Simulation summary

## MnP-type RhAs, +0.8% uniaxial strain along [001]
r2SCAN results
volume: 16 Å³/atom
expt.: unstrained RhAs (Pnma): volume = 15.09 Å³/atom (diffraction)

## Ta3In2Te6 (space group R32)
PET-MAD-S 1.6 (machine-learned potential) results
volume: 29 Å³/atom

## Ti3MoIn2 (space group Cmmm)
r2SCAN results
volume: 18 Å³/atom

## CaGaSn4 (space group Immm)
r2SCAN results
volume: 27 Å³/atom

## MgV2S4 (space group Fd-3m)
r2SCAN results
volume: 19 Å³/atom

## Al2SeSCl2 (space group Pm)
HSE06+D3 results
volume: 25 Å³/atom

## Li2Y2SiS6 (space group Cc)
r²SCAN+SOC results
volume: 22 Å³/atom

## scheelite-type YVO4 (space group I41/a), at 1.5 GPa
PBEsol results
volume: 11 Å³/atom
expt.: YVO4 (I41/amd) at ambient pressure: volume = 13.28 Å³/atom (diffraction)

## C2H18CdN2O12S2 (space group P-1), at 1 GPa
MACE-MPA-0+D3(BJ) (machine-learned potential) results
volume: 9 Å³/atom
expt.: C2H18CdN2O12S2 (P-1) at ambient pressure: volume = 9.09 Å³/atom (293 K, diffraction)

## Zr3NiGe2Si2 (space group Pmm2)
r2SCAN results
volume: 17 Å³/atom

## A15 V3Al, +1.5% biaxial strain in the (001) plane
PBEsol results
volume: 13 Å³/atom

## Nb5MnPt4 (space group P4/mmm)
HISS results
volume: 16 Å³/atom